Simulation summary

formula  symmetry  system  lab value  theory  remark  result
NbW  Cmmm  (100) surface, 9.6 Å film  -  PET-MAD-S 1.6 (machine-learned potential)  -  surface energy per unit area 3.31 J/m²
cubic BaSrZrTiO₆  F4̄3m, cubic  -  -  PBEsol  -  atomic volume 13.2 Å³ per atom
TaW2  P-3m1  -  -  PBE  -  heat of formation -0.08 eV per atom
MnBi2Se2Te2  R-3m  -  -  PET-OMat-S+D3(BJ) (machine-learned potential)  -  atomic volume 28.4 Å³ per atom
orthorhombic Fe₃CoPdNi  Amm2, orthorhombic  -  -  MACE-MPA-0 (machine-learned potential)  -  arithmetic mean of the Voigt and Reuss shear moduli 63.38 GPa; E_Hill 167.8 GPa; VRH Poisson's ratio 0.324; polycrystalline longitudinal elastic wave velocity v_l 5.259 km s⁻¹; S-wave velocity of the polycrystalline material 2.686 km s⁻¹; Debye temperature from elastic constants 387.7 K
RuNiSi4  P4/mmm  Ir substituting for Ru, 1 in 4  -  MACE-MPA-0 (machine-learned potential)  -  ΔE_sub -0.51 eV
trigonal LaYO₃  P3m1, trigonal  (112̄0) face, slab thickness = 7.6 Å  -  PBE  -  valence band maximum below the vacuum level 4.12 eV
α-quartz SiO₂  P3₁21, trigonal  (0001) face, slab thickness = 9.2 Å  SiO2 (amorphous): electron affinity = 0.9 eV (300 K, approximate)  PBE  -  electron affinity 4.74 eV
hcp Al  P63/mmc  (10-10) surface, 12.3 Å film  Al (phase not stated): mean surface energy = 1.08 J/m² (at melting point)  r2SCAN  doubtful: it includes the strain energy of another functional's geometry  surface energy per unit area 0.89 J/m²
La3Ga  Pm-3m  (111) surface, 8.6 Å film  -  MACE-MPA-0 (machine-learned potential)  -  surface energy per unit area 0.67 J/m²
monoclinic Hf₄S₃Se₅  Cm, monoclinic  2D sheet, 1L  -  HSE06@PBE  -  computed E_g 1.47 eV
SnSSe  P1  -  SnSSe (alloy, P-3m1): band gap = 1.59 eV (nanostructure, diffuse reflectance)  PBEsol+D3  -  computed E_g 1.37 eV
orthorhombic Ta₂O₅  Pmmn, orthorhombic  (010) face, slab thickness = 13.1 Å  bulk Ta2O5 (phase not stated): band gap = 4.0 eV  HSE06@PBE  -  computed E_g 2.95 eV
monoclinic HfSiGeN₄  Cm, monoclinic  -  -  PBEsol  doubtful  heat of formation -0.81 eV per atom
WMo2VS8  Pmm2  neutral V-on-Mo antisite (site 2 of 2), 24-atom cell  -  PBE+D3(BJ)  -  mean outward relaxation of the nearest neighbours around the defect -0.048 angstrom; largest displacement of a host atom 0.049 angstrom
CaF₂  -  thin film exposing the (010) face, ~8 Å thick, outermost F replaced by Cl  -  PBE  -  valence band maximum below the vacuum level 6.82 eV